Calculated properties

Formula  Symmetry  System  Theory  Remark  Result  observed
WC-type molybdenum phosphide  -  (0001) plane strained biaxially by +2.4%, remaining dimensions unchanged  DFT-PBEsol  -  mean NN distance 2.473 Å; minimum first-shell coordination distance d_min of Mo 2.473 Å; first-shell Mo bond distance (max.) 2.473 Å  -
MoWSe4  -  atomically thin sheet, both in-plane lattice constants changed by +1%  DFT-PBEsol  -  VBM depth below vacuum 5.29 eV  -
ZrHfN2  P4/mmm, #123  -  PET-OMAD-S (machine-learned potential)  -  Voigt–Reuss–Hill shear modulus 146.4 GPa; isotropic Young's modulus in the Voigt–Reuss–Hill (VRH) scheme 368.7 GPa; c11 438.8 GPa; c12 224.6 GPa; c13 101.2 GPa; c33 564.9 GPa  -
ScB2N3  C2/m, #12  -  r2SCAN+rVV10  doubtful: the cells may differ in a second way, such as a distortion that only some of them made, so their differences needn't come from the stated change  harmonic mean of the directional hole effective masses 1.905 m0  -
rutile VO2  P42/mnm  -  DFT (r2SCAN)  -  density of electronic states g(E) within roughly 0.4 eV on either side of the Fermi level 0.470 states/eV per atom; spin polarisation of the electronic states near the Fermi level 99.63 %; maximum local spin moment 1.127 μ_B  -
LaGe2TaO8  I-4m2, #119  at the lattice parameters of LaSi2TaO8  DFT-PBE  without LO-TO splitting  highest optical phonon frequency at Γ 914 cm^-1  -
Ge2In2Te5  P-3m1, #164  -  PET-OMat-S (machine-learned potential)  doubtful: it includes the strain energy of another functional's geometry  formation enthalpy -0.18 eV/atom  -
HgMoTa2  Fm-3m, #225  at 12 gigapascals  DFT (r2SCAN)  doubtful  D(E_F) 0.170 states/eV per atom; Fermi velocity averaged over the Fermi surface 2.401 10⁵ m/s  -
TiWO5  Pmc21  -1% biaxial strain in the (001) plane  DFT-PBE  -  unit-cell parameter a 3.457 Å; b 5.517 Å; lattice parameter c 11.96 Å; density 4.538 g cm⁻³; mean NN distance 1.818 Å; minimum first-shell coordination distance d_min of W 1.752 Å  -
In5AlP6  P-4m2  -  DFT-PBEsol  -  lowest q = 0 optical phonon frequency ν_opt (minus sign if imaginary) 47.88 cm^-1  -
Co12NbTi3  Cmmm, #65  -  PET-OMat-S (machine-learned potential)  -  Voigt–Reuss–Hill shear modulus 92.54 GPa; isotropic Young's modulus in the Voigt–Reuss–Hill (VRH) scheme 238.2 GPa; Poisson's ratio ν_H in the Hill approximation 0.287; v_L (polycrystal) 6.055 km/s; transverse elastic wave velocity in the polycrystal 3.310 km/s; elastic Debye temperature θ_D 485.5 K  -
W3Ge2Si4  Cm, #8  -  PET-OMat-S (machine-learned potential)  without LO-TO splitting  highest optical phonon frequency at Γ 398 cm^-1  -
SnSe2  -  sheet  SevenNet-0 (machine-learned potential)  -  lowest q = 0 optical phonon frequency ν_opt (minus sign if imaginary) 107.4 cm^-1  -
gallium(II) sulfide  R3m, #160  uniaxial strain ε = +2.4% along [0001]  PBE+D3(BJ)  -  V/N 21.8 Å³/atom  unstrained GaS (P63/mmc): volume 21.57 Å³/atom (diffraction)
Cr3Ge  Pm-3n  -  DFT-PBE  -  unit-cell parameter a 4.585 Å; density 7.877 g cm⁻³; mean NN distance 2.360 Å; minimum first-shell coordination distance d_min of Cr 2.292 Å; first-shell Cr bond distance (max.) 2.808 Å  a = 4.623 Å (β-W type), density 7.28 g/cm³ (cubic)
RhRu7  Amm2, #38  -  GFN1-xTB (tight binding)  -  V/N 14.1 Å³/atom  -
MoSSe  -  atomically thin sheet  vdW-DF-cx  without LO-TO splitting  highest optical phonon frequency at Γ 436 cm^-1  -
Ni2CoSi6  P-3m1, #164  -  DFT-PBE  -  unit-cell parameter a 3.811 Å; lattice parameter c 9.433 Å; density 4.827 g cm⁻³; mean NN distance 2.320 Å; minimum first-shell coordination distance d_min of Co 2.295 Å; first-shell Co bond distance (max.) 2.326 Å  -
Au3CsSe2  P-3m1, #164  (10-10) plane strained biaxially by -2.25%, remaining dimensions unchanged  DFT-PBEsol  -  calculated E_gap 1.19 eV  -
SnBi2S6  R3  +1% biaxial strain in the (0001) plane  PBE+D3(BJ)  -  density of electronic states g(E) within roughly 0.2 eV on either side of the Fermi level 0.476 states/eV per atom; strain energy per atom 0.932 meV atom⁻¹; mean in-plane normal stress in the tension-positive convention 0.595 GPa  -
W2S3Te  P3m1, #156  -  rev-vdW-DF2  -  harmonic mean of the directional hole effective masses 0.873 m0  -
AlCo2Ti  P4/mmm, #123  -  DFT (LDA)  without LO-TO splitting  highest optical phonon frequency at Γ 411 cm^-1  -
SnRu2Sr3O9  P4/mmm, #123  -  DFT-PBE  -  V/N 13.0 Å³/atom  -
AgInO  C2/m, #12  -  DFT-PBE  without LO-TO splitting  highest optical phonon frequency at Γ 493 cm^-1  -
CrVTe4  Imma  at 2 GPa  AM05  -  calculated E_gap 0.00 eV  -
La2Co3  Cmce  -  DFT-PBE  -  unit-cell parameter a 4.768 Å; b 10.31 Å; lattice parameter c 7.807 Å; density 7.868 g cm⁻³; mean NN distance 2.617 Å; minimum first-shell coordination distance d_min of Co 2.384 Å  a = 4.853, b = 10.35, c = 7.801 Å (on the paper's own axes)
As2SbTe2S  P-3m1, #164  -  DFT (LDA)  -  density of electronic states g(E) within roughly 0.2 eV on either side of the Fermi level 0.467 states/eV per atom  -
CoW2  Fmmm, #69  at the lattice parameters of Fe2Co  optB86b-vdW  -  calculated E_gap 0.00 eV  -
Ni2CeSiGe  I4mm, #107  sheared by +2.25% between the [001] and [110] axes  DFT-PBE  doubtful  density of electronic states g(E) within roughly 0.2 eV on either side of the Fermi level 1.355 states/eV per atom  -
SnGe3Se4  C2/m, #12  -  DFT (r2SCAN)  -  formation enthalpy -0.20 eV/atom  -
Li2FeS3  C2/m  -  PBE+U  -  net magnetic moment μ 0.67 Bohr magnetons per atom  -
α-quartz silica  -  -  DFT-PBE  doubtful  Poisson's ratio ν_H in the Hill approximation 0.035  Poisson's ratio 0.08 (α-quartz, isotropic average)